compound	space group	system	method	remark	result	measured
hexagonal AuAl6Si2	P-62m, No. 189	-	rVV10	-	volume 17.2 Å³/atom	-
tetragonal MgCdS2	I-42d, No. 122	-	TPSS	-	computed smallest direct gap 2.380 eV	-
cubic Ir7Rh	Fm-3m, No. 225	-	GFN1-xTB (tight binding)	-	shear modulus (Hill average) 107.7 GPa; Young's modulus (Hill average) 276.2 GPa; elastic constant C11 346.9 GPa; elastic constant C12 142.9 GPa; elastic constant C44 111.7 GPa; Poisson's ratio (Hill average) 0.282	-
trigonal Hf2TiTe6	P-3m1, No. 164	-	rVV10	-	lowest optical phonon at the zone centre (negative if imaginary) 18.87 cm⁻¹	-
hexagonal NbAuB	P-62m, No. 189	with the lattice vectors of NbNiB	DFT (r2SCAN)	-	density of states within about 0.2 eV of the Fermi level 0.456 states/eV per atom	-
TiZr2S2Se4	C2/m	+0.75% biaxial strain in the (010) plane	GFN1-xTB (tight binding)	doubtful: it relaxed to a cell whose proportions differ from the given one's by over 8%	density of states within about 0.2 eV of the Fermi level 1.107 states/eV per atom; mean in-plane stress, positive in tension 0.601 GPa	-
monoclinic NaGaAs	C2/m, No. 12	-	DFT-PBEsol	-	lowest optical phonon at the zone centre (negative if imaginary) 77.63 cm⁻¹	-
KZrSbO5	C2/c	on the lattice of KZrPO5	hybrid DFT (HSE06)	-	computed smallest direct gap 3.837 eV	-
tetragonal Bi3S3O2	I4/mmm, No. 139	biaxial ε_∥ = +2.4%, (001) plane	rVV10	-	volume 22.2 Å³/atom	unstrained Bi3S3O2 (I4/mmm): volume 20.31 Å³/atom (diffraction)
cubic Be2Au	Fd-3m, No. 227	with the lattice vectors of Be2Cu	DFT (r2SCAN)	-	electron-phonon coupling constant λ 0.214; electrons' mean free path at 300 K 29.75 nm	-
triclinic RbMgAsBr3Cl3	P1, No. 1	-	PET-OMat-S (machine-learned potential)	-	volume 33.5 Å³/atom	-
β-cristobalite SiO2	I-42d	-	rVV10	-	computed band gap 5.49 eV	SiO2 (phase not stated): band gap 9.0 eV (300 K)
monoclinic Ga4AlP2BiSb2	Cm, No. 8	-	DFT (r2SCAN)	-	volume 25.6 Å³/atom	-
CoAu2CuSn2	Immm	+1.5% uniaxial strain along [100], other dimensions held	DFT-PBEsol	not the ground state	density of states within about 0.2 eV of the Fermi level 0.659 states/eV per atom; spin polarisation near the Fermi level -36.31 %; largest spin moment on one atom 0.964 μB; energy relative to the unstrained cell 1.864 meV/atom; uniaxial stress, positive in tension 2.179 GPa	-
cubic CsRbV2N4	F-43m, No. 216	uniaxial [110] strain of -1%	DFT (r2SCAN)	-	energy relative to the unstrained cell 0.707 meV/atom; uniaxial stress, positive in tension -1.273 GPa	-
monoclinic Pt2Ge2TeS	P2_1, No. 4	at 5 gigapascals	DFT-PBEsol	without LO-TO splitting	highest zone-center phonon 311 cm-1	-
Rb6Cl2IBr3	C2	-	DFT (r2SCAN)	-	mean electronic relative permittivity 2.403; long-wavelength refractive index (mean over directions) 1.550	-
rhombohedral LaSc2N	R-3m, No. 166	-	hybrid DFT (HSE06)	-	elastic constant C13 20.63 GPa; elastic constant C33 118.9 GPa; elastic constant C44 8.86 GPa; Poisson's ratio (Hill average) 0.342	-
hexagonal ScHf3Zr2	P-62m, No. 189	-	DFT-PBEsol	-	volume 22.0 Å³/atom	-
tetragonal MoAlC	P4/nmm, No. 129	-	DFT (r2SCAN)	-	volume 12.6 Å³/atom	-
orthorhombic KRbAg2O4	Amm2, No. 38	at 2.5 gigapascals	r2SCAN0	-	computed smallest direct gap 3.943 eV	-
tetragonal YNbSi	P4/nmm, No. 129	-	rev-vdW-DF2	-	formation energy -0.65 eV/atom	-
orthorhombic Sc2S2Se	Immm, No. 71	-	DFT (r2SCAN)	-	longest distance from Sc to its first shell of neighbours 2.701 Å	-
tetragonal PtAgCu2	I4/mmm, No. 139	-	EAM (force field)	-	lowest optical phonon at the zone centre (negative if imaginary) 109.2 cm⁻¹	-